First-principles data

When AlTeI [Pnma] is calculated with r2SCAN+rVV10, the incompressibility is 18 GPa. We ran r2SCAN on Nb₂AuC [P6₃/mmc] and found that its incompressibility is 204 GPa. We ran r2SCAN on the (101) surface of Ca4Ta2O9 [P21/c] and found that its surface energy is 1.11 J/m². When Rh₂WO₆ [I4/m] is calculated with r2SCAN, the calculated Eg^dir is 1.25 eV. We ran PBEsol on Nd₃Os₄Ge₁₃ [Pm3̄n] and found that its Hubbard-I f-to-conduction-band excitation energy is 4.9 eV. When LuAg₃Sb₂S₆ [R3] is calculated with r2SCAN+rVV10, the E_hull (compound itself excluded from the hull) is 71 meV atom⁻¹. When VTeO₄F [P2₁] (scheme: MBD-FI, parts: layers) is calculated with HSE06+MBD-FI (on r2SCAN+rVV10's structures), the HSE06+MBD-FI exfoliation energy is 21.5 meV/Å². We ran r2SCAN on Mg₃Ti₁₃C₈ [Pm3̄m] and found that its mean atomic volume is 13.5 Å^3/atom. We ran r2SCAN on Co₂NiPt₃ [C2/m] and found that its crystallographic density Dx is 15.67 g/cm3, its cohesive energy is 5.29 eV atom⁻¹ and its DOS at EF is 0.624 per eV per atom. When YZr4N4 [I4/m] is calculated with r2SCAN, the rigidity modulus is 126 GPa and the tensile modulus is 313 GPa. When a (100)-oriented surface of Ba₃Nb₄O₁₂ [Im3̄m] is calculated with r2SCAN, the Ead (intact H₂, r2SCAN) is -0.20 eV. We ran r2SCAN on a (111)-oriented surface of Y₅Os₄Ge₁₀ [P4/mbm] and found that its surface energy is 1.49 J/m². When LiCa₆Mg₄ScS₁₂ [C2] is calculated with r2SCAN+rVV10, the formation energy is -2.12 eV atom⁻¹. We ran r2SCAN on a (001)-oriented surface of Hf₃N₄ [Pnma] and found that its surface energy is 1.46 J/m². When ZnS [P4₂/mnm] is calculated with r2SCAN, the crystallographic density Dx is 3.93 g/cm3, the E_hull (compound itself excluded from the hull) is 51 meV atom⁻¹ and the cohesive energy is 3.14 eV atom⁻¹. Experimentally, ZnS (phase not stated) has a density of 4.102 g/cm³ and a cohesive energy of 3.16 eV per atom. We ran HSEsol on NdTiSbO₆ [P1̄] and found that its formation energy is -2.74 eV atom⁻¹. When Sr₆Cu₇Mn₄O₁₀S₆ [Cmm2] is calculated with r2SCAN, the magnetic moment is 0.00 μB/atom. When Ca2CuGa2P3 [P-6m2] (elements: metals) is calculated with r2SCAN, the E_form of the lowest-energy stoichiometric antisite pair is 1.46 eV. When Ca2CuAsTe [P63/mmc] is calculated with r2SCAN+rVV10, the incompressibility is 58 GPa. When Pd5Bi [C2/m] is calculated with r2SCAN, the mean atomic volume is 16.4 Å^3/atom. When Ta₈Ni₃₃Te₈ [P4mm] is calculated with r2SCAN, the rigidity modulus is 51 GPa and the tensile modulus is 130 GPa. When SiO₂ [Cmc2₁] is calculated with r2SCAN+rVV10, the mean atomic volume is 16.7 Å^3/atom. In the lab, it shows a volume of 16.90 Å³/atom (150 K, diffraction). When ZnSnN₂ [P4̄m2] (start: HSE06) is calculated with G0W0 from HSE06, the min. Eg^dir (G0W0, HSE06 start) is 1.46 eV and the G0W0 offset of the lowest direct gap above the band gap (HSE06 starting point) is 0.00 eV. When a (001)-oriented surface of CaTiN₂ [Pmmn] is calculated with r2SCAN (remark: on (001), next to Ca and N), the energy of dissociatively adsorbed H₂ with adjacent fragments, using the r²SCAN functional is -0.29 eV. When Ni₁₀Co₅OsTe₃₂ [C2/m] is calculated with r2SCAN, the rigidity modulus is 17 GPa and the tensile modulus is 45 GPa. We ran r2SCAN on LiNb12C9S6 [P-31m] and found that its mean atomic volume is 13.8 Å^3/atom. We ran r2SCAN on a (101̄)-oriented surface of Li₃Ca₂PN₄ [P2₁/m] (remark: may be polar) and found that its surface energy is 1.50 J/m². We ran DD-RSH-CAM with spin-orbit coupling on double perovskite Cs₂NaLuCl₆ and found that its calculated E_gap is 9.02 eV. When CuV₂O₆ [Cmce] is calculated with r2SCAN+rVV10, the incompressibility is 63 GPa. When Ti₁₁RuO₂₄ [C222] is calculated with r2SCAN+U, the formation energy is -3.10 eV atom⁻¹. When Cu2Sb-type MnAlGe is calculated with r2SCAN, the magnetic moment is 0.80 μB/atom. In experiments on it, the saturation moment per atom is 0.567 μB (Cu2Sb type). We ran r2SCAN on Sr₂Al(PO₄)(OH)₄ [I4̄] and found that its mean atomic volume is 11.1 Å^3/atom.